Q: What does HSE06 give for Hf2GeN4 (I-42d) (+2.4% [001] uniaxial strain)?
A: The calculated smallest direct gap is 2.809 eV, the energy relative to the unstrained cell is 5.613 meV/atom and the uniaxial stress, positive in tension is 5.719 GPa.

Task: estimate the HSE06 result for LiScPtSi (F-43m) (+1% biaxial strain in the (001) plane).
Answer: calculated smallest direct gap 2.028 eV

Q: What does r²SCANh give for In2SnTeO8 (Cmmm)?
A: The calculated smallest direct gap is 2.382 eV.

Task: estimate the TASK result for Ta2O5 (ditantalum pentoxide) (Cmmm) (+3.6% [100]/[010] shear strain).
Answer: calculated smallest direct gap 3.981 eV
Measurements on unstrained Ta2O5 (Amm2) find a band gap of 4.0 eV (powder, diffuse reflectance).

Q: What does PBE0 give for Li2Ca2SbBi (P-6m2)?
A: The calculated smallest direct gap is 2.236 eV.

Q: What does QSGW give for c-trihafnium tetranitride (+3% [110] uniaxial strain)?
A: The calculated smallest direct gap is 2.030 eV.
Experiment gives unstrained Hf3N4 (cubic (c-Hf3N4), I-43d) a band gap of 1.8 eV.

Q: What does DD-RSH-CAM give for HfO2 (P42/nmc) (+3% uniaxial strain along [001])?
A: The calculated smallest direct gap is 7.442 eV.
Measurements on unstrained HfO2 (phase not stated) find a smallest direct gap of 5.9 eV.

Task: estimate the PBEsol result for HgIn2Se2Te2 (C2).
Answer: calculated smallest direct gap 0.348 eV

Q: What does HSE06 give for ordered Si0.4375Ge0.5625 (P3m1) (+0.8% [0001] uniaxial strain)?
A: The calculated smallest direct gap is 0.989 eV, the energy relative to the unstrained cell is 0.825 meV/atom and the uniaxial stress, positive in tension is 1.520 GPa.

Task: estimate the PBEsol result for ScInN2 (R3m) (-1% biaxial strain in the (0001) plane).
Answer: calculated smallest direct gap 1.349 eV

Task: estimate the HSE06 result for Rb2KTcO4 (I-4).
Answer: calculated smallest direct gap 2.610 eV

Q: What does HSE06 give for YSc6InN8 (Cmmm)?
A: The calculated smallest direct gap is 1.454 eV.

Task: estimate the HISS result for Sr2LaNbO6 (C2/m) (same cell size and shape as Ba2LaNbO6).
Answer: calculated smallest direct gap 5.408 eV

Task: estimate the HSE06 result for ZrTi2GeO8 (I-4).
Answer: calculated smallest direct gap 4.170 eV

Q: What does r2SCAN give for InCl (indium monochloride) (Cmcm)?
A: The calculated smallest direct gap is 1.291 eV.

Q: What does PBEsol+D3(BJ) give for Cs3H2F (Immm)?
A: The calculated smallest direct gap is 2.639 eV.

Q: What does evGW0@r²SCAN give for CuAl2AsS2 (I-4m2) (same cell size and shape as CuAl2AsSe2)?
A: The calculated smallest direct gap is 1.458 eV.

Q: What does rVV10 give for ordered In2Se2.5S0.5 (Cm) (+2.4% [010] uniaxial strain)?
A: The calculated smallest direct gap is 0.304 eV.

Task: estimate the HSEsol result for GaSe (gallium monoselenide) (C2/m) (same cell size and shape as GaTe).
Answer: calculated smallest direct gap 1.305 eV
Measurements on unstrained GaSe (ε, P-6m2) find a smallest direct gap of 2.03 eV (single crystal, optical absorption).

Task: estimate the evGW0@PBEsol result for Cd4Se3Te (Cm).
Answer: calculated smallest direct gap 1.126 eV

Task: estimate the HSE06 result for Mg2CdO3 (P42/mmc).
Answer: calculated smallest direct gap 2.902 eV

Task: estimate the HSEsol result for LiRhSe2 (R3m).
Answer: calculated smallest direct gap 1.984 eV

Task: estimate the rev-vdW-DF2 result for RbK2LaBr6 (R3).
Answer: calculated smallest direct gap 4.531 eV

Task: estimate the ωB97X result for Hg3Ga3Te2SeI3 (P31m).
Answer: calculated smallest direct gap 5.567 eV

Q: What does HSE06 give for LaSc3O6 (R-3)?
A: The calculated smallest direct gap is 5.754 eV.

Q: What does MN12-SX give for GaAl4P3As2 (R3m)?
A: The calculated smallest direct gap is 2.532 eV.

Q: What does DD-r²SCANH+SOC give for Ba3Ga3Ge2SbO14 (P321)?
A: The calculated smallest direct gap is 6.713 eV.

Q: What does HSE06 give for CdHg3Zn2Se6 (P3m1)?
A: The calculated smallest direct gap is 0.592 eV.

Task: estimate the MN15-L result for Y2O2Te (yttrium oxytelluride) (I4/mmm) (ε_biax = +1.6% in the (110) plane, all other strains zero).
Answer: calculated smallest direct gap 2.505 eV

Task: estimate the HSE06 result for ScGe2SbSeS4 (Cm).
Answer: calculated smallest direct gap 1.250 eV

Q: What does HSE06 give for Rb3GaP2O8 (C2/m)?
A: The calculated smallest direct gap is 6.446 eV.

Q: What does DD-RSH-CAM give for ordered Mg0.5Zn0.5Te (P-4m2) (under biaxial strain of +1.5% in the (100) plane)?
A: The calculated smallest direct gap is 2.586 eV.